Calculated properties

monoclinic C₇H₄Br₂O (space group P2₁/m) ((010) in-plane biaxial strain of +1.5%) was studied in DD-RSH-CAM, where its theoretical direct band gap equals 4.437 eV.

Within M05, monoclinic H₂TeNF₅ (space group P2₁) is found to have a theoretical direct band gap of 5.647 eV.

Ge5S2Se8 (space group C2/m) was studied in r2SCAN+rVV10 (remark: doubtful: the gap is so narrow that the bands may be crossed or inverted), where its theoretical direct band gap equals 0.167 eV.

Within HSE06+D3(BJ), monoclinic AsSe (space group P2₁/c) (uniaxial strain ε = +1% along [010]) is found to have a theoretical direct band gap of 2.188 eV.

Within LDA, perovskite RbCaH₃ ((001) in-plane biaxial strain of +1.6%) is found to have a theoretical direct band gap of 2.929 eV.

rhombohedral RbNa₂Au₃BiSb (space group R3m) was studied in ωB97X, where its theoretical direct band gap equals 4.329 eV.

tetragonal B₇N₂P₅ (space group I-4m2) was studied in HSE, where its theoretical direct band gap equals 1.384 eV and its median ħω of optical transitions equals 7.658 eV.

orthorhombic H₄Hg₂N₂BrCl (space group Pmm2) was studied in r²SCAN, where its theoretical direct band gap equals 2.795 eV.

tetragonal InAl₄Sb₄As (space group I-4) was studied in RS-DDH, where its theoretical direct band gap equals 1.561 eV.

Within r2SCAN-L, rhombohedral Ca₄MgSe₅ (space group R-3m) is found to have a theoretical direct band gap of 3.191 eV.

Within GGA-PBEsol, SrAg2SnS3Se (space group P1) (+0.75% uniaxial strain along [010]) is found to have a theoretical direct band gap of 0.921 eV.

Within HSE, monoclinic Pb₁₀SSeTe₈ (space group C2/m) is found to have a theoretical direct band gap of 0.755 eV.

monoclinic Pb₂SnZnS₄ (space group Pm) was studied in r2SCANh, where its theoretical direct band gap equals 2.550 eV.

Within HSE, rhombohedral La₄Ti₃O₁₂ (space group R-3) (+5.4% shear, axes [11-20] and [1-100]) is found to have a theoretical direct band gap of 4.379 eV. Measurements on unstrained La4Ti3O12 (R-3) find a band gap of 3.95 eV (powder, diffuse reflectance onset).

C6H8Cl2N2Pd (space group P2/c) was studied in B3LYP, where its theoretical direct band gap equals 3.354 eV.

Within DD-RSH-CAM, hexagonal CaCdPH (space group P6₃mc) is found to have a theoretical direct band gap of 2.382 eV.

monoclinic C₅H₁₄ClN₃ (space group P2₁/c) (at a pressure of 6 GPa) was studied in r²SCAN, where its theoretical direct band gap equals 4.831 eV.

Within DD-r2SCANH, rhombohedral C₃H₁₂AlN (space group R3m) ((11-20) biaxial strain, ε∥ = +3.6%, ε⊥ = 0) is found to have a theoretical direct band gap of 9.185 eV.

Within DD-r2SCANH, C8H6Te2 (space group P21/c) is found to have a theoretical direct band gap of 3.779 eV.

Within HSE, InAl4P2As3 (space group Imm2) (on the lattice of InGa4P2As3) is found to have a theoretical direct band gap of 1.657 eV.

Within GGA-PBEsol, rhombohedral As₂S₃ (space group R-3c) (remark: doubtful: the gap is so narrow that the bands may be crossed or inverted) is found to have a theoretical direct band gap of 0.379 eV. When As2S3 (phase not stated) is measured, the smallest direct gap is 2.9 eV (single crystal, optical absorption and reflectivity).

Within v2-sregTM, tetragonal Mg₃Hg₂S₄Se (space group I-4m2) is found to have a theoretical direct band gap of 0.972 eV.

triclinic C₈H₁₆N₂O₈S₂ (space group P-1) (at a pressure of 6 GPa) was studied in HSE06+D3, where its theoretical direct band gap equals 4.320 eV.

orthorhombic Pb₅Sn₂Se₇ (space group Immm) (Immm ordered phase, 43% dissimilar pairs) was studied in r²SCAN, where its theoretical direct band gap equals 0.190 eV.